Within revPBE, the Ni-Cd-Pb compound NiCdPb8 (C222, no. 21) is found to have a mean atomic volume of 31.1 Å³/atom. Within PET-OMat-S (machine-learned potential), TiSi4C5 (I-4m2, no. 119) is found to have a mean atomic volume of 11.0 Å³/atom. Within DFT-r2SCAN, spinel CoNi2S4 (Fd-3m, no. 227) (pressure: 12 GPa) is found to have a mean atomic volume of 13.4 Å³/atom. Experimentally, Cs2SiF6 (Fm-3m) has a volume of 19.52 Å³/atom (diffraction). Cs2SiF6 (Fm-3m) was studied in RPBE, where its mean atomic volume equals 23.2 Å³/atom. HgGaSeTe (P4/mmm) was studied in DFT-PBE, where its mean atomic volume equals 25.4 Å³/atom. Within DFT-PBE, CoCuAl2 (P4/mmm) (at 2 GPa) is found to have a mean atomic volume of 12.3 Å³/atom. Measurements on Sr2TiO4 (I4/mmm) find a volume of 13.58 Å³/atom (diffraction). K2NiF4-type Sr2TiO4 was studied in rigid-ion Morse (force field), where its mean atomic volume equals 13.8 Å³/atom. Experiment gives LiCrO2 (R-3m) a volume of 8.76 Å³/atom (diffraction). Within DFT-PBEsol, LiCrO2 (C2/m) is found to have a mean atomic volume of 8.5 Å³/atom.